Calculated properties

Within PBEsol, MgCoTe4 [P21/c] is found to have a ρ_calc of 6.826 g/cm³, a mean NN distance of 2.605 angstrom, a lattice parameter along the a axis of 6.694 angstrom, a cell length b of 6.548 angstrom, a unit-cell edge length c of 6.590 angstrom and a conventional-cell β of 91.05 deg.

B6P3AsSb2 [Pm] was studied in PBEsol, where its ρ_calc equals 4.746 g/cm³, its mean NN distance equals 2.013 angstrom, its lattice parameter along the a axis equals 5.900 angstrom, its cell length b equals 3.395 angstrom, its unit-cell edge length c equals 8.317 angstrom and its conventional-cell β equals 90.01 deg.

Within PBE, ZrCrN2 [P-6m2] (remark: not the ground state) is found to have a ρ_calc of 5.570 g/cm³, a mean NN distance of 2.122 angstrom, a lattice parameter along the a axis of 3.675 angstrom, a unit-cell edge length c of 4.364 angstrom and a ⟨d⟩ from the Cr site to its 5 NNs of 2.146 angstrom.

NbVMoSi6 [P2] was studied in PBE, where its ρ_calc equals 5.489 g/cm³, its mean NN distance equals 2.519 angstrom, its lattice parameter along the a axis equals 4.672 angstrom, its cell length b equals 6.488 angstrom, its unit-cell edge length c equals 4.682 angstrom and its conventional-cell β equals 119.5 deg.

Within r²SCAN+D3(BJ), TiWS2Se2 [P3m1] is found to have a ρ_calc of 6.337 g/cm³, a mean NN distance of 2.467 angstrom, a lattice parameter along the a axis of 3.305 angstrom, a unit-cell edge length c of 25.14 angstrom and a ⟨d⟩ from the Ti site to its 6 NNs of 2.496 angstrom.

Within r2SCAN, cubic tungsten(VI) oxide is found to have a ρ_calc of 7.036 g/cm³, a mean NN distance of 1.898 angstrom, a lattice parameter along the a axis of 3.796 angstrom and a minimum W–neighbor distance d_min of 1.898 angstrom. Experimentally, it has a = 3.772 Å (powder). Experimentally, WO3 (P21/c) has a density of 7.16 g/cm³ (crystalline, approximate).

Within PBE, AuBi [P3m1] is found to have a ρ_calc of 12.16 g/cm³, a mean NN distance of 2.985 angstrom, a lattice parameter along the a axis of 4.328 angstrom, a unit-cell edge length c of 20.49 angstrom and an average first-shell bond length around the Bi site of 3.247 angstrom.

Within PBE, TaVSe5 [Pm] is found to have a ρ_calc of 5.518 g/cm³, a mean NN distance of 2.464 angstrom, a lattice parameter along the a axis of 4.959 angstrom, a cell length b of 4.711 angstrom, a unit-cell edge length c of 8.174 angstrom and a conventional-cell β of 98.95 deg.

Within r2SCAN, NaBaZrBiO6 [P4/nmm] is found to have a ρ_calc of 6.375 g/cm³, a mean NN distance of 2.238 angstrom, a lattice parameter along the a axis of 5.887 angstrom and a unit-cell edge length c of 8.365 angstrom.

Within PBE+D3(BJ), ordered VS1.5Te0.5 [Imm2] is found to have a ρ_calc of 4.980 g/cm³, a mean NN distance of 2.387 angstrom, a lattice parameter along the a axis of 3.133 angstrom, a cell length b of 24.75 angstrom, a unit-cell edge length c of 5.602 angstrom and a ⟨d⟩ from the V site to its 6 NNs of 2.429 angstrom.

Within r2SCAN, CdIn2SiO6 [P-6m2] is found to have a ρ_calc of 6.070 g/cm³, a mean NN distance of 1.937 angstrom, a lattice parameter along the a axis of 3.472 angstrom, a unit-cell edge length c of 12.22 angstrom and a ⟨d⟩ from the Si site to its 5 NNs of 1.856 angstrom.

ordered Si0.5Ge2.5P4 [Pm] was studied in PBE, where its ρ_calc equals 3.256 g/cm³, its mean NN distance equals 2.329 angstrom, its lattice parameter along the a axis equals 9.881 angstrom, its cell length b equals 3.801 angstrom, its unit-cell edge length c equals 9.947 angstrom and its conventional-cell β equals 119.3 deg.

fluorite-type barium chloride was studied in PBE, where its ρ_calc equals 3.425 g/cm³, its mean NN distance equals 3.201 angstrom, its lattice parameter along the a axis equals 7.392 angstrom and its ⟨d⟩ from the Cl site to its 4 NNs equals 3.201 angstrom. In the lab, it shows a = 7.34 Å (diffraction). In the lab, BaCl2 (Pnma) shows a density of 3.82 g/cm³.

Within PBE, HgZnSSe [P3m1] is found to have a ρ_calc of 6.210 g/cm³, a mean NN distance of 2.490 angstrom, a lattice parameter along the a axis of 4.114 angstrom and a ⟨d⟩ from the Hg site to its 4 NNs of 2.624 angstrom.

Within r2SCAN, Cd3Se2Te [P63mc] is found to have a ρ_calc of 5.565 g/cm³, a mean NN distance of 2.687 angstrom, a lattice parameter along the a axis of 4.441 angstrom and a unit-cell edge length c of 21.76 angstrom.

Within PBE, TiMoN2 [P-3m1] is found to have a ρ_calc of 7.204 g/cm³, a mean NN distance of 2.150 angstrom, a lattice parameter along the a axis of 5.725 angstrom, a unit-cell edge length c of 5.582 angstrom and a ⟨d⟩ from the Ti site to its 6 NNs of 2.152 angstrom.

lithium arsenide (Li3As) [Fm-3m] was studied in PBE, where its ρ_calc equals 2.760 g/cm³, its mean NN distance equals 2.655 angstrom, its lattice parameter along the a axis equals 6.131 angstrom and its ⟨d⟩ from the As site to its 8 NNs equals 2.655 angstrom. Measurements on it find a = 6.214 Å (powder X-ray diffraction). Measurements on Li3As (P63/mmc) find a density of 2.45 g/cm³ (X-ray density).

Within PBE+D3(BJ), CuBiO2 [P4mm] is found to have a ρ_calc of 8.990 g/cm³, a mean NN distance of 2.122 angstrom, a lattice parameter along the a axis of 4.052 angstrom, a unit-cell edge length c of 3.425 angstrom and a ⟨d⟩ from the Cu site to its 4 NNs of 2.054 angstrom.

Within PBEsol, LuIn3 [Pm-3m] is found to have a ρ_calc of 9.300 g/cm³, a mean NN distance of 3.201 angstrom, a lattice parameter along the a axis of 4.526 angstrom and a ⟨d⟩ from the Lu site to its 12 NNs of 3.201 angstrom. When it is measured, a = 4.553 Å (diffraction).

FePdB2 [I-4m2] was studied in PBE, where its ρ_calc equals 8.274 g/cm³, its mean NN distance equals 2.000 angstrom, its lattice parameter along the a axis equals 3.063 angstrom, its unit-cell edge length c equals 15.73 angstrom and its ⟨d⟩ from the Pd site to its 7 NNs equals 2.369 angstrom.

GeSnO4 [Pmn21] was studied in PBEsol, where its ρ_calc equals 6.548 g/cm³, its mean NN distance equals 1.941 angstrom, its lattice parameter along the a axis equals 3.066 angstrom, its cell length b equals 9.230 angstrom, its unit-cell edge length c equals 4.576 angstrom and its ⟨d⟩ from the Sn site to its 6 NNs equals 2.049 angstrom.

Within PBEsol, CaSrZr2O6 [Amm2] is found to have a ρ_calc of 4.777 g/cm³, a mean NN distance of 2.104 angstrom, a lattice parameter along the a axis of 8.197 angstrom, a cell length b of 5.785 angstrom, a unit-cell edge length c of 5.955 angstrom and a ⟨d⟩ from the Ca site to its 12 NNs of 2.914 angstrom.

Pd2CuSn [P3m1] was studied in PBE, where its ρ_calc equals 9.632 g/cm³, its mean NN distance equals 2.665 angstrom, its lattice parameter along the a axis equals 3.089 angstrom, its unit-cell edge length c equals 8.241 angstrom and its ⟨d⟩ from the Pd site to its 12 NNs equals 2.917 angstrom. In experiments on Pd2CuSn (cabriite, Pmmm), the density is 11.1 g/cm³ (directly measured, natural mineral).

Within PBE, PbSb2O6 [R-3m] is found to have a ρ_calc of 7.472 g/cm³, a mean NN distance of 2.066 angstrom, a lattice parameter along the a axis of 10.58 angstrom, a unit-cell edge length c of 11.28 angstrom and a ⟨d⟩ from the Sb site to its 6 NNs of 2.015 angstrom.

Ga4PAs2Sb [Pm] was studied in PBE, where its ρ_calc equals 4.923 g/cm³, its mean NN distance equals 2.470 angstrom, its lattice parameter along the a axis equals 7.116 angstrom, its cell length b equals 4.104 angstrom, its unit-cell edge length c equals 7.122 angstrom and its conventional-cell β equals 109.5 deg.

Al3P2As [P3m1] was studied in PBE, where its ρ_calc equals 2.776 g/cm³, its mean NN distance equals 2.398 angstrom, its lattice parameter along the a axis equals 3.945 angstrom, its unit-cell edge length c equals 9.667 angstrom and its ⟨d⟩ from the Al site to its 4 NNs equals 2.417 angstrom.

Within PBE, Zn2MgBr6 [P-3m1] is found to have a ρ_calc of 3.604 g/cm³, a mean NN distance of 2.305 angstrom, a lattice parameter along the a axis of 6.211 angstrom, a unit-cell edge length c of 8.751 angstrom and a ⟨d⟩ from the Zn site to its 8 NNs of 3.294 angstrom.

Ba3Hf2SnO9 [P-3m1] was studied in PBEsol, where its ρ_calc equals 8.012 g/cm³, its mean NN distance equals 2.243 angstrom, its lattice parameter along the a axis equals 5.864 angstrom, its unit-cell edge length c equals 7.182 angstrom and its ⟨d⟩ from the Ba site to its 3 NNs equals 2.928 angstrom.

NbMoS2Se2 [P3m1] was studied in PBE+D3(BJ), where its ρ_calc equals 5.958 g/cm³, its mean NN distance equals 2.474 angstrom, its lattice parameter along the a axis equals 3.286 angstrom, its unit-cell edge length c equals 12.25 angstrom and its ⟨d⟩ from the Nb site to its 6 NNs equals 2.513 angstrom.

Within PBE, RuCu2 [Fm-3m] is found to have a ρ_calc of 7.985 g/cm³, a mean NN distance of 2.488 angstrom, a lattice parameter along the a axis of 5.747 angstrom and a ⟨d⟩ from the Ru site to its 8 NNs of 2.488 angstrom.

Within LDA, cubic STO ((001) biaxial strain, ε = +1.6%) is found to have a ρ_calc of 5.171 g/cm³, a mean NN distance of 2.098 angstrom, a minimum first-shell coordination distance d_min of Sr of 2.741 angstrom, a longest Sr bond length in the first coordination shell of 2.774 angstrom and a strain perpendicular to the (001) plane of -0.875 %. In experiments on unstrained SrTiO3 (Pm-3m), the density is 5.12 g/cm³ (293 K).

cesium tetrachloropalladate(II) (Cs2PdCl4) [P4/mmm] was studied in PBE, where its ρ_calc equals 3.115 g/cm³, its mean NN distance equals 2.698 angstrom, its lattice parameter along the a axis equals 7.599 angstrom, its unit-cell edge length c equals 4.746 angstrom and its ⟨d⟩ from the Cs site to its 8 NNs equals 3.602 angstrom. As measured, it has a density of 3.39 g/cm³ (tetragonal) and a = 7.416, c = 4.679 Å (diffraction).